{"formula": "monoclinic HfTi4Mn intermetallic", "sg": "C2/m", "case": "-1.2% isotropic strain within the (001) plane", "xc": "MACE-MPA-0 (machine-learned potential)", "lowest zone-centre optic mode frequency (negative when imaginary) [cm^-1]": 99.56}
{"formula": "tetragonal Ni6Ga4AlTl intermetallic", "sg": "I4/mmm", "xc": "DFT (r2SCAN)", "lowest zone-centre optic mode frequency (negative when imaginary) [cm^-1]": 56.27}
{"formula": "K2NiF4-type Ca2SiO4", "sg": "I4/mmm", "case": "+2% biaxial strain in the (100) plane, other dimensions held", "xc": "PET-OMat-S (machine-learned potential)", "lowest zone-centre optic mode frequency (negative when imaginary) [cm^-1]": 175.3}
{"formula": "spinel MgV2O4", "sg": "Fd-3m", "case": "+1.6% uniaxial strain along [001]", "xc": "SevenNet-0 (machine-learned potential)", "remark": "not the ground state", "lowest zone-centre optic mode frequency (negative when imaginary) [cm^-1]": -53.55}
{"formula": "orthorhombic LaNi4Ga intermetallic", "sg": "Cmmm", "xc": "PET-OMat-S (machine-learned potential)", "lowest zone-centre optic mode frequency (negative when imaginary) [cm^-1]": 94.02}
{"formula": "SrSnS3", "sg": "C2/m", "xc": "SevenNet-l3i5 (machine-learned potential)", "lowest zone-centre optic mode frequency (negative when imaginary) [cm^-1]": -54.72}
{"formula": "rhombohedral HgMg2S2Se", "sg": "R3m", "xc": "DFT (r2SCAN)", "lowest zone-centre optic mode frequency (negative when imaginary) [cm^-1]": 34.82}
{"formula": "tetragonal LaYCu2O2Te2", "sg": "P4mm", "xc": "hybrid DFT (HSE06)", "lowest zone-centre optic mode frequency (negative when imaginary) [cm^-1]": 51.66}
{"formula": "orthorhombic lanthanum indium selenide LaInSe2", "sg": "Amm2", "xc": "DFT (LDA)", "lowest zone-centre optic mode frequency (negative when imaginary) [cm^-1]": 18.24}
{"formula": "monoclinic SrZrSi2O7", "sg": "C2", "xc": "r2SCAN+D3(BJ)", "lowest zone-centre optic mode frequency (negative when imaginary) [cm^-1]": 57.54, "average ε∞": 3.192, "polarization-averaged long-wavelength refractive index": 1.786}
{"formula": "rhombohedral ordered In0.6Al0.4P0.6Sb0.4", "sg": "R3m", "case": "sheared by +1.5% between the [11-20] and [0001] axes", "xc": "DFT (r2SCAN)", "lowest zone-centre optic mode frequency (negative when imaginary) [cm^-1]": 30.36}
{"formula": "cubic ScZrRhCu intermetallic", "sg": "F-43m", "case": "pressurized to 6 GPa", "xc": "hybrid DFT (HSE06)", "lowest zone-centre optic mode frequency (negative when imaginary) [cm^-1]": 91.00}
{"formula": "PbSi4C5", "sg": "P3m1", "xc": "PET-MAD-S 1.6 (machine-learned potential)", "lowest zone-centre optic mode frequency (negative when imaginary) [cm^-1]": 81.17, "κl,avg (300 K) [W/m-K]": 107.3, "in-plane (⊥ c) lattice thermal conductivity at room temperature [W/m-K]": 147.6, "κL along the c axis at room temperature [W/m-K]": 26.80, "directionally averaged lattice thermal conductivity at room temperature without isotope scattering [W/m-K]": 114.5}
{"formula": "hexagonal platinum disulphide", "sg": "P6_3mc", "xc": "r2SCAN+D3(BJ)", "lowest zone-centre optic mode frequency (negative when imaginary) [cm^-1]": 28.45, "κl,avg (300 K) [W/m-K]": 97.54, "in-plane (⊥ c) lattice thermal conductivity at room temperature [W/m-K]": 144.6, "directionally averaged lattice thermal conductivity at room temperature without isotope scattering [W/m-K]": 102.5, "observed": "PtS2 (P-3m1): thermal conductivity 85.6 W/(m K) (film, 4 nm, in the basal plane, 295 K, optothermal Raman)"}
{"formula": "tetradymite (Bi2Te2S)", "case": "sheared by +2.25% between the [1-100] and [0001] axes", "xc": "DFT (LDA)", "lowest zone-centre optic mode frequency (negative when imaginary) [cm^-1]": 39.95}
{"formula": "trigonal ordered InP0.5As0.25Sb0.25", "sg": "P3m1", "case": "-1% isotropic strain within the (0001) plane", "xc": "PET-OMAD-S (machine-learned potential)", "lowest zone-centre optic mode frequency (negative when imaginary) [cm^-1]": 30.47}
{"formula": "rhombohedral CdSiCl6", "sg": "R-3", "xc": "PET-MAD-S 1.6+D3(BJ) (machine-learned potential)", "lowest zone-centre optic mode frequency (negative when imaginary) [cm^-1]": 72.18}
{"formula": "cubic cadmium lanthanum oxide CdLa3O", "sg": "Pm-3m", "xc": "PET-MAD-S 1.6 (machine-learned potential)", "lowest zone-centre optic mode frequency (negative when imaginary) [cm^-1]": 58.38}
{"formula": "Nb2Mo3", "sg": "R-3m", "xc": "DFT-PBEsol", "lowest zone-centre optic mode frequency (negative when imaginary) [cm^-1]": 199.3}
{"formula": "trigonal In4N2PSb", "sg": "P3m1", "case": "-3% isotropic strain within the (0001) plane", "xc": "DFT-PBEsol", "lowest zone-centre optic mode frequency (negative when imaginary) [cm^-1]": 11.29}
{"formula": "orthorhombic Ru2PtAl3 intermetallic", "sg": "Cmmm", "case": "pressurized to 3 GPa", "xc": "hybrid DFT (HSE06)", "lowest zone-centre optic mode frequency (negative when imaginary) [cm^-1]": 116.0}
{"formula": "Si7C", "sg": "Amm2", "case": "+3.38% shear strain between [100] and [001]", "xc": "DFT-PBEsol", "lowest zone-centre optic mode frequency (negative when imaginary) [cm^-1]": 82.88}
{"formula": "rhombohedral ordered Sr1.75Ca0.25N", "sg": "R3m", "xc": "DFT-PBEsol", "lowest zone-centre optic mode frequency (negative when imaginary) [cm^-1]": 89.32}
{"formula": "trigonal ordered Na0.5Li0.5TaS2", "sg": "P-3m1", "case": "-1.5% isotropic strain within the (0001) plane", "xc": "LDA+SOC", "lowest zone-centre optic mode frequency (negative when imaginary) [cm^-1]": 47.81}
{"formula": "orthorhombic NiFe3 intermetallic", "sg": "Pmmm", "xc": "DFT (r2SCAN)", "lowest zone-centre optic mode frequency (negative when imaginary) [cm^-1]": 92.15}
{"formula": "orthorhombic ordered Al0.5Ga0.5Sb0.25As0.75", "sg": "Pmm2", "case": "+1.5% isotropic strain within the (001) plane", "xc": "hybrid DFT (HSE06)", "lowest zone-centre optic mode frequency (negative when imaginary) [cm^-1]": 61.49}
{"formula": "orthorhombic CrNi2 intermetallic", "sg": "Immm", "case": "constrained to the MoNi2 lattice", "xc": "DFT (r2SCAN)", "lowest zone-centre optic mode frequency (negative when imaginary) [cm^-1]": 148.4}
{"formula": "monoclinic titanium molybdenum carbide TiMoC", "sg": "Cm", "xc": "PET-OMAD-S (machine-learned potential)", "lowest zone-centre optic mode frequency (negative when imaginary) [cm^-1]": 140.7}
{"formula": "alpha-selenious anhydride", "case": "-3% biaxial strain in (001), no Poisson relaxation", "xc": "r2SCAN+D3(BJ)", "lowest zone-centre optic mode frequency (negative when imaginary) [cm^-1]": 48.11}
{"formula": "trigonal In3Al3Sb2As4", "sg": "P3m1", "case": "pressurized to 2 GPa", "xc": "DFT (r2SCAN)", "lowest zone-centre optic mode frequency (negative when imaginary) [cm^-1]": 30.12}
{"formula": "AgSnSb", "sg": "F-43m", "xc": "hybrid DFT (HSE06)", "lowest zone-centre optic mode frequency (negative when imaginary) [cm^-1]": 39.84}
{"formula": "SrAuCuSi2", "sg": "I-4m2", "case": "+1.6% uniaxial strain along [001]", "xc": "DFT (r2SCAN)", "lowest zone-centre optic mode frequency (negative when imaginary) [cm^-1]": 73.91}